DFT results

| crystal | symmetry | system | functional | remark | result | measured |
|---|---|---|---|---|---|---|
| monoclinic KNaO<sub>2</sub>Zn | C2/c, #15 | - | HSE | - | calculated band gap 3.4 eV | - |
| cubic uranium(IV) oxide | - | neutral V<sub>U</sub>, 24-site supercell | GGA-PBEsol | doubtful | average DOS within approximately ±0.4 eV of the Fermi level 1.288 states/eV per atom; spin polarization around the Fermi energy 88.04 % | - |
| rhombohedral chromium disulfide (CrS<sub>2</sub>) | R3m, #160 | atomically thin sheet, 2-layer | r²SCAN+D3(BJ) | - | electron band mass 0.83 mₑ | - |
| monoclinic RbSb<sub>2</sub> | C2/m, #12 | (110)-oriented surface, d<sub>slab</sub> = 8.0 Å | r²SCAN | - | E<sub>surf</sub> 0.3 J/m² | - |
| In3GaP4 | I212121 | neutral P-on-In antisite (site 2 of 3), 32-atom cell | PBEsol+D3(BJ) | - | maximum site-projected spin moment 0.000 μB | - |
| rhombohedral C<sub>3</sub>HfMoTa<sub>2</sub> | R3m, #160 | (11-20)-oriented surface, d<sub>slab</sub> = 4.7 Å | r²SCAN | - | average DOS within approximately ±0.2 eV of the Fermi level 0.475 states/eV per atom | - |
| monoclinic FeLiO<sub>4</sub>Si | Pc, #7 | neutral V<sub>O</sub> (site 3 of 4), 28-atom supercell, referenced to the pure elements | HSE | - | energy of formation 5.6 eV | - |
| tetragonal NiRh<sub>4</sub> | I4/mmm, #139 | (001)-oriented surface, d<sub>slab</sub> = 18.2 Å | r²SCAN+rVV10 | - | average DOS within approximately ±0.2 eV of the Fermi level 1.507 states/eV per atom | - |
| ZrRu6P4 | P-6m2 | neutral Ru vacancy (11-fold site), 33-atom cell | GGA-PBEsol | - | average DOS within approximately ±0.4 eV of the Fermi level 0.457 states/eV per atom | - |
| tetragonal tungstic oxide (WO<sub>3</sub>) | P4/nmm, #129 | - | PET-OMAD-S (machine-learned potential) | - | cell volume per atom 14 Å³/atom | volume = 13.83 Å³/atom (diffraction) |
| Heusler ZrNi2In | Fm-3m | (110) surface, 8.8 Å film | PET-MAD-S 1.6 (machine-learned potential) | - | E<sub>surf</sub> 1.6 J/m² | - |
| hexagonal calcium zinc oxysulfide (CaZnOS) | P6<sub>3</sub>mc, #186 | (11-20)-oriented surface, d<sub>slab</sub> = 3.7 Å | HSE | - | CBM depth below vacuum 2.0 eV | - |
| Zr2AgAl2 | P4/mbm | - | optB88-vdW | - | average DOS within approximately ±0.4 eV of the Fermi level 0.535 states/eV per atom | - |
| orthorhombic MoSiTi | Pnma, #62 | (001)-oriented surface, d<sub>slab</sub> = 16.1 Å | PBEsol+DMFT | - | maximum PM-phase persistent d-shell moment 0.169 μB; largest instantaneous d-shell magnetic moment 1.775 μB; mass enhancement factor 1.138 | - |
| tetragonal Ni<sub>2</sub>Si<sub>2</sub>Yb | I4/mmm, #139 | (100)-oriented surface, d<sub>slab</sub> = 3.9 Å | r²SCAN+SOC | doubtful | average DOS within approximately ±0.2 eV of the Fermi level 2.271 states/eV per atom | - |
| tetragonal Ag<sub>2</sub>Au | I4<sub>1</sub>/amd, #141 | - | DFT-LDA | - | average DOS within approximately ±0.4 eV of the Fermi level 0.294 states/eV per atom | - |
| hexagonal In<sub>3</sub>Ir<sub>2</sub>Ti<sub>3</sub> | P-62m, #189 | (10-10)-oriented surface, d<sub>slab</sub> = 6.3 Å | r²SCAN | - | E<sub>surf</sub> 1.9 J/m² | - |
| hexagonal AgNiS<sub>2</sub> | P6<sub>3</sub>/mmc, #194 | - | PBEsol+DMFT | - | maximum PM-phase persistent d-shell moment 0.288 μB; largest instantaneous d-shell magnetic moment 1.151 μB; mass enhancement factor 1.381 | - |
| monoclinic AlIn<sub>6</sub>P<sub>7</sub> | C2, #5 | Ga<sub>In</sub> (site 3 of 3), sublattice concentration 1/12 | GGA-PBEsol | doubtful: it relaxed to a cell whose proportions differ from the given one's by over 8% | substitutional energy -0.3 eV | - |
| ThAu2In | - | (110) film, about 12 Å thick, with Hg for the outermost Au | HSEsol | - | calculated band gap 0.0 eV | - |
| hexagonal AuMg<sub>3</sub> | P6<sub>3</sub>cm, #185 | - | DFT-LDA | - | average DOS within approximately ±0.4 eV of the Fermi level 0.304 states/eV per atom | - |
| monoclinic NbS<sub>3</sub>SeW | Pm, #6 | atomically thin sheet, 2-layer | TM | - | average DOS within approximately ±0.2 eV of the Fermi level 0.434 states/eV per atom | - |
| Pb4SnSe2Te3 | Cm | (010) surface, 6.7 Å film | HSEsol | - | CBM depth below vacuum 3.9 eV | - |
| orthorhombic As<sub>4</sub>CaP<sub>2</sub>Sr<sub>5</sub> | Amm2, #38 | - | BEEF-vdW | - | calculated band gap 0.2 eV | - |